PBE+D3 gives HfRh in Pm-3m a cell volume per atom of 17.0 Å^3/atom. Measurements on HfRh (Pm-3m) find a volume of 16.80 Å³/atom (diffraction).